Computed values

Crystal & Symmetry & Case & Theory & Remark & Result & observed \\
\hline
TlLi$_2$CuO$_2$ & I4mm & - & AM05 & - & mean atomic volume 12.6 Å^3/atom & - \\
Fe$_2$PtPd & Pmmm & - & DFT (PBEsol) & - & total magnetic moment per atom 1.62 μ_B/atom & - \\
WCoCuAl & Pmm2 & - & MACE-MPA-0 (machine-learned potential) & doubtful: it relaxed to a cell whose proportions differ from the given one's by over 8% & bulk modulus K 219 GPa & - \\
Co3Mn4YO12 & Im-3 & - & DFT (r2SCAN) & - & total magnetic moment per atom 0.93 μ_B/atom & - \\
Pt2GeSi & Pmc21 & +2% biaxial strain in the (001) plane, other dimensions held & DFT (PBEsol) & - & mean NN distance 2.449 Å; minimum first-shell coordination distance d$_{min}$ of Si 2.402 Å; longest Si–X distance (X = first-shell neighbor) 3.010 Å & - \\
Ga$_5$Al$_3$N$_8$ & Cm & Cm configuration, 58% heteroatomic pairs & DFT (PBEsol) & - & energy per atom referenced to the Cm-ordered phase with 50% unlike pairs -1.809 meV/atom & - \\
TaVW$_2$S$_8$ & Pmm2 & at the lattice parameters of TaNbW$_2$S$_8$ & DFT (LDA) & - & total magnetic moment per atom 0.02 μ_B/atom & - \\
Ga3P2N & Cc & +1% uniaxial strain along [100] & DFT (PBEsol) & - & harmonic average of the effective mass of holes over crystal directions 0.252 m0; elastic strain energy 0.838 meV/atom; longitudinal stress in uniaxial tension (+) or compression (−) 1.651 GPa & - \\
GeTe & F$\bar{4}$3m & - & DFT (PBE) & - & heat of formation 0.14 eV/atom & GeTe (R3m): formation enthalpy = -33.5 kJ/mol \\
HfMo$_2$SnS$_8$ & C2/m & - & PET-OMAD-S (machine-learned potential) & without LO-TO splitting & highest-frequency Γ mode without LO–TO splitting 350 cm⁻¹ & - \\
Ta5TiC6 & C2/m & +2.4% biaxial strain in the (001) plane, other dimensions held & SevenNet-0 (machine-learned potential) & - & elastic strain energy 25.81 meV/atom; avg. in-plane stress (+ = tension) 14.83 GPa & - \\
A15 V3Ge & Pm-3n & - & DFT (r2SCAN) & without LO-TO splitting & highest-frequency Γ mode without LO–TO splitting 279 cm⁻¹ & - \\
KPt$_2$S$_3$ & R$\bar{3}$m & - & DFT (PBEsol) & - & mean atomic volume 22.8 Å^3/atom & volume = 22.63 Å³/atom (diffraction) \\
Mg3Pb3Zn2S8 & C2/m & - & DFT (LDA) & doubtful & conduction-band effective mass 0.30 m0 & - \\
Sb3AlAs4 & Pmm2 & - & DFT (r2SCAN) & - & mean density of states in a window of roughly ±0.2 eV centred on E$_F$ 0.155 states/eV per atom & - \\
InP$_3$O$_9$ & Cc & - & DFT (PBE) & - & calculated smallest direct gap 4.402 eV & - \\